Computed values

crystal  space group  system  functional  volume [Å3/atom]  observed
CaCu4In  F-43m, #216  -  rMS-RPBEl  15.7  -
niobium(V) oxide (Nb2O5)  Ama2, #40  -  HSE03  22.6  Nb2O5 (C2/c): volume = 11.91 Å³/atom (diffraction)
Ba2PdH4  I4/mmm, #139  -  WC  17.0  -
CaZr2Ir2  I4/mmm, #139  (001) in-plane biaxial strain of -3%  DFT (r2SCAN)  21.7  -